DFT results

formula; space group; case; functional; remark; calculated minimum vertical band gap [eV]; measured
monoclinic ordered CaSe0.75Te0.25; Cm, no. 8; -; PBE; -; 2.510; -
tetragonal ordered PbGe0.5Si0.5O4; I-4, no. 82; in the Sn2GeSiO8 lattice; r2SCAN; -; 1.175; -
GaAl4P5; Cm; -; PBE+D3(BJ); -; 2.094; -
ilmenite-type MnSnO3; R-3; -1.5% biaxial strain in the (0001) plane; PBEsol; doubtful: the gap is so narrow that the bands may be crossed or inverted; 0.062; -
AgBiCl4; -; sheet; RPBE+D3; -; 2.029; -
beta-caesium chloride; -; P = 4 GPa; HSE06@PBE; -; 6.330; CsCl (CsCl type, Pm-3m) at ambient pressure: band gap = 8.3 eV (mostly low-temperature values)
Cu3Ga3Se2STe3; -; sheet; PBEsol; doubtful: the gap is so narrow that the bands may be crossed or inverted; 0.193; -
tetragonal Ba2PbTiO6; P4/mmm, no. 123; P = 8 GPa; HSEsol; -; 2.052; -
BaPbSn2F8; -; sheet; HSE06; -; 5.492; -
monoclinic OsSbS; P21/c, no. 14; -; HSE06@PBE; -; 2.078; band gap = 1.2 eV (powder, 300 K, handbook value)
rhombohedral ordered In0.5Ga1.5O3; R3, no. 146; -2.25% uniaxial deformation along [0001]; HSE06@PBE; -; 3.995; In0.5Ga1.5O3 (alloy, monoclinic beta-Ga2O3 type (dominant), C2/m): band gap = 4.55 eV (film)
monoclinic ScIn3Ga2N6; Cm, no. 8; -; HSEsol; -; 1.861; -
Zn3PbTe4; P63mc; -; HSE06@PBE; -; 1.803; -
hexagonal carbon dioxide (CO2); P6222, no. 180; -; r2SCAN; -; 7.200; -
calcite CaCO3; R-3c; -; HSE06@PBE; -; 7.450; -
tetragonal ordered Ba0.5Ca0.5TiO3; P4mm, no. 99; -; HSE06; -; 3.580; -